Simulation summary

Calculations on a 2D sheet of CoC4N2H4Cl2 (#65) (2 monolayers) with rVV10 yield a theoretical band gap of 0.31 eV.
Calculations on the Bi2GeSe5Sn (010) surface (#8) (11.6 Å thick) with SCAN+rVV10 yield a theoretical band gap of 1.08 eV.
Calculations on the (110) face of Ru3B (ruthenium boride) (#63) (10.6 Å thick) with hybrid DFT (HSE06) yield a theoretical band gap of 0.00 eV.
With N12-SX, we obtain for the HgPSb (11-20) surface (#156) (9.6 Å thick) a theoretical band gap of 0.30 eV.
With mBEEF, we obtain for the (100) face of CaTiIr2Ge (calcium titanium iridium germanide) (#119) (6.0 Å thick) a theoretical band gap of 0.00 eV.
Calculations on the ordered W0.5Mo0.5Ru3 (10-10) surface (#164) (9.4 Å thick) with hybrid DFT (HSE06) yield a theoretical band gap of 0.00 eV.
Calculations on MgO6Si2Sn (#15) with DFT (r2SCAN) yield a theoretical band gap of 3.62 eV.
Calculations on the (110) face of Sc-Zr-Rh compound Sc5ZrRh4 (#123) (4.5 Å thick) with r²SCAN+SOC yield a theoretical band gap of 0.00 eV.
With DFT (r2SCAN), we obtain for Sr2IrCuO6 (I4/m) (remark: not the ground state) a theoretical band gap of 0.00 eV.
Calculations on MoSSe (#58) with HSE06+D3 yield a theoretical band gap of 1.47 eV. Experimentally, MoSSe (P3m1) has a band gap of 1.96 eV (film, 1 layer, 13 K, scanning tunnelling spectroscopy).
With hybrid DFT (HSE06), we obtain for a (100) film of BaAg2GaGe (about 9 Å thick (on the ordered crystal's own axes), with Zn for the outermost Ag) a theoretical band gap of 0.00 eV.
Calculations on NbVSi (niobium vanadium silicide) (#62) with HSEsol yield a theoretical band gap of 0.00 eV.
Calculations on the (100) face of shcherbinaite (vanadia) (8.8 Å thick) with HISS yield a theoretical band gap of 3.81 eV. Measurements on bulk V2O5 (layered bulk V2O5, Pmmn) find an optical gap of 2.35 eV (optical measurement from earlier literature).
With DFT (PBEsol), we obtain for a slab cut parallel to the (11-20) plane of Sr-Al compound SrAl (~9 Å thick) a theoretical band gap of 0.00 eV.
Calculations on the (11-20) face of MgLu2TiO6 (magnesium lutetium titanium oxide) (#148) (5.4 Å thick) with DFT (r2SCAN) yield a theoretical band gap of 3.88 eV.
With DFT-LDA, we obtain for a slab cut parallel to the (010) plane of AgF2 (argentic fluoride) (~11 Å thick) a theoretical band gap of 0.00 eV.
Calculations on the (0001) face of Au (gold) (#166) (21.4 Å thick) with optPBE-vdW yield a theoretical band gap of 0.00 eV. When bulk Au (Fm-3m) is measured, the band gap is 0 eV (a metal, no gap).
Calculations on MgTe (magnesium telluride) (#216) with r²SCAN+rVV10 yield a theoretical band gap of 3.09 eV. In the lab, it shows a band gap of 3.5 eV (quoted in the Experimental column of Table 1).
Calculations on BaAlSnH (barium aluminum tin hydride) (#156) with hybrid DFT (HSE06) yield a theoretical band gap of 1.10 eV.
Calculations on Ba2MoO4 (barium molybdenum oxide) (#139) with DFT-LDA yield a theoretical band gap of 0.00 eV.
Calculations on the Ti-Rh-Ni-Pd compound Ti4Rh8Ni3Pd (#139) with DFT (PBEsol) yield a theoretical band gap of 0.00 eV.
With HSE12, we obtain for the ordered GaP0.8Sb0.2 (010) surface (#8) (5.9 Å thick) a theoretical band gap of 1.20 eV.
Calculations on the AsTeY (001) surface (#62) (6.0 Å thick) with hybrid DFT (HSE06) yield a theoretical band gap of 0.00 eV.
Calculations on the (100) face of SrCaGe (strontium calcium germanide) (#129) (17.1 Å thick) with HISS yield a theoretical band gap of 0.57 eV.